{"formula": "orthorhombic Ta2TiN3", "sg": "Amm2, orthorhombic", "xc": "OFR2", "calculated electronic band gap [eV]": 0.00}
{"formula": "monoclinic ordered Sr0.5Ca0.5I2", "sg": "P2/m, monoclinic", "xc": "rVV10", "calculated electronic band gap [eV]": 3.21}
{"formula": "CrCo2GaC", "sg": "P4/mmm", "xc": "PBEsol+DMFT", "calculated electronic band gap [eV]": 0.00}
{"formula": "cubic Y2AuPd", "sg": "Fm-3m, cubic", "xc": "optB88-vdW", "calculated electronic band gap [eV]": 0.00}
{"formula": "GeSi10C", "sg": "P3m1", "xc": "M06-SX", "calculated electronic band gap [eV]": 0.00}
{"formula": "LaTaO4", "sg": "Cmc21", "xc": "RS-DDH", "calculated electronic band gap [eV]": 5.40}
{"formula": "Sr2TiSnO6", "sg": "I4/m", "xc": "revM06", "calculated electronic band gap [eV]": 7.02}
{"formula": "cubic KAg2Sb", "sg": "Fm-3m, cubic", "case": "using the KNa2Sb cell parameters", "xc": "r2SCAN", "calculated electronic band gap [eV]": 0.00}
{"formula": "tetragonal KAgTe", "sg": "P4/nmm, tetragonal", "xc": "BEEF-vdW", "calculated electronic band gap [eV]": 0.84}
{"formula": "CsRbNa2Ti2O6", "sg": "Amm2", "xc": "HSE06", "calculated electronic band gap [eV]": 5.17}
{"formula": "WSSe", "sg": "P-6m2", "case": "+1.2% shear strain between [1-100] and [0001]", "xc": "DD-r2SCANH", "calculated electronic band gap [eV]": 1.42, "observed": "WSSe (P3m1): optical gap 1.84 eV (film, 1 layer, photoluminescence band centre)"}
{"formula": "Mg2Zn3O5", "sg": "Imm2", "xc": "MS-PBEl", "calculated electronic band gap [eV]": 1.60, "observed": "Zn0.6Mg0.4O (alloy, wurtzite, P63mc): optical gap 4.35 eV (film, 298 K, direct-gap plot, excitonic edge, barrier layer, optical transmittance)"}
{"formula": "trigonal Zr2SSeTe2", "sg": "P3m1, trigonal", "case": "-0.5% strain applied along the [11-20] axis", "xc": "rVV10", "calculated electronic band gap [eV]": 0.00}
{"formula": "CrRh2", "sg": "C2/m", "xc": "LDA", "calculated electronic band gap [eV]": 0.00}
{"formula": "orthorhombic SO2", "sg": "Fdd2, orthorhombic", "xc": "PBEsol", "calculated electronic band gap [eV]": 2.93}
{"formula": "Sc2AuAl3", "sg": "R-3m", "xc": "BEEF-vdW", "calculated electronic band gap [eV]": 0.00}
{"formula": "tetragonal Ca2HgNAs", "sg": "P4/mmm, tetragonal", "xc": "LDA (VWN)", "calculated electronic band gap [eV]": 0.00}
{"formula": "trigonal HfSnS4", "sg": "P-3m1, trigonal", "case": "using the HfTiS4 cell parameters", "xc": "HSE06+D3(BJ)", "calculated electronic band gap [eV]": 1.55}
{"formula": "hexagonal Ti2Si", "sg": "P-62m, hexagonal", "xc": "r2SCAN", "calculated electronic band gap [eV]": 0.00}
{"formula": "Fe2Ni3Cu", "sg": "P4/mmm", "xc": "MS-PBEl", "calculated electronic band gap [eV]": 0.00}
{"formula": "orthorhombic TaNb3V4Al4", "sg": "Pmm2, orthorhombic", "xc": "HSE06", "calculated electronic band gap [eV]": 0.00}
{"formula": "tetragonal Cs2PbClI4Br", "sg": "I4mm, tetragonal", "xc": "HSE06", "remark": "doubtful", "calculated electronic band gap [eV]": 0.45}
{"formula": "tetragonal Al4NPAs2", "sg": "P-4m2, tetragonal", "xc": "HSE06", "calculated electronic band gap [eV]": 1.46}
{"formula": "Y3Au2Ga", "sg": "P4/mmm", "xc": "HSE12s", "calculated electronic band gap [eV]": 0.00}